Simulation summary

We ran HSE on MgCd4O5 (space group I4/m) and found that its atomic volume is 12.4 Å^3/atom. We ran HSE06+D3(BJ) on MgVAsO2F8 (space group Cm) and found that its atomic volume is 14.0 Å^3/atom. We ran GGA-PBEsol on Ba3SrTa2O9 (space group P6_3/m) and found that its atomic volume is 16.2 Å^3/atom. When Ba3SrTa2O9 (P63/m) is measured, the volume is 16.35 Å³/atom (diffraction). When Al5PAs4 (space group I-4m2) is calculated with r²SCAN+D3(BJ), the atomic volume is 22.1 Å^3/atom. When K2CdGeSe4 (space group I-42m) is calculated with GGA-PBEsol, the atomic volume is 26.7 Å^3/atom. We ran optB88-vdW on CdZnGe2Bi4 (space group I-4) (-4.5% biaxial strain in the (001) plane) and found that its atomic volume is 34.1 Å^3/atom. We ran vdW-DF3-opt1 on 4H-zinc monosulfide and found that its atomic volume is 19.3 Å^3/atom. When it is measured, the volume is 19.81 Å³/atom (4-layer polytype, diffraction). When Cd3S2Te (space group I-4m2) is calculated with r²SCAN+D4, the atomic volume is 28.1 Å^3/atom. When SnGe (space group P-6m2) (+0.75% uniaxial strain along [0001]) is calculated with GGA-PBEsol, the atomic volume is 28.7 Å^3/atom. We ran HSEsol on Sn4S5 (space group I4/m) and found that its atomic volume is 23.6 Å^3/atom. We ran BLYP on LaCoNiGa5 (space group Imm2) and found that its atomic volume is 18.5 Å^3/atom. We ran MS-B86bl on ZnGa2STe3 (space group P1) and found that its atomic volume is 28.9 Å^3/atom.